DFT results

r2SCAN meta-GGA gives Mg₂Cd₂S₃Se (P3m1, No. 156) (remark: without LO-TO splitting) a highest Γ-point phonon frequency of 370 cm⁻¹. PET-OMAD-S (machine-learned potential) gives Al₂SSe₂ (Cm, No. 8) (remark: without LO-TO splitting) a highest Γ-point phonon frequency of 424 cm⁻¹. DFT-LDA gives GeBi₂S₂Te₂ (R3m, No. 160) a volume per atom of 26.6 A^3/atom. MS1 predicts that Ga5PAs4 (I-4m2) has a hole effective mass mh* harmonically averaged over directions of 0.134 m₀. GGA-PBEsol predicts that MgGa₂HfO₆ (R3, No. 146) (-1.2% uniaxial strain parallel to [112̄0]) has a lowest optical phonon frequency at Γ (imaginary shown as negative) of 139.8 cm⁻¹, a mean electronic dielectric constant ε∞ of 4.304 and a n∞ (orientational average) of 2.075. HSE06 hybrid DFT gives Rb2SeCl4IBr (I4mm) (+0.75% shear strain between [100] and [001]) a theoretical energy band gap of 2.38 eV. PBE0 gives LiHg₂BSe₄ (I4̄, No. 82) ((001) in-plane biaxial strain of +1.5%) a volume per atom of 23.2 A^3/atom. r2SCAN meta-GGA predicts that Ca₂LaGaN (P4/mmm, No. 123) has a theoretical energy band gap of 0.00 eV. HISS predicts that GeO₂ (I4̄m2, No. 119) has a volume per atom of 17.7 A^3/atom. When GeO2 (P42/mnm) is measured, the volume is 9.23 Å³/atom (diffraction). mBJ gives ZnSiN2 (R-3m) (+2.4% uniaxial strain along [0001]) a CBM effective mass of 0.48 m₀. GGA-PBEsol gives Sr₂PtAl (R3m, No. 160) (+1% uniaxial strain parallel to [112̄0]) a lowest optical phonon frequency at Γ (imaginary shown as negative) of 69.97 cm⁻¹. M06-SX predicts that Cd₃Mg₂SeTe₄ (I4̄m2, No. 119) (pressure: 1 GPa) has a theoretical energy band gap of 2.08 eV.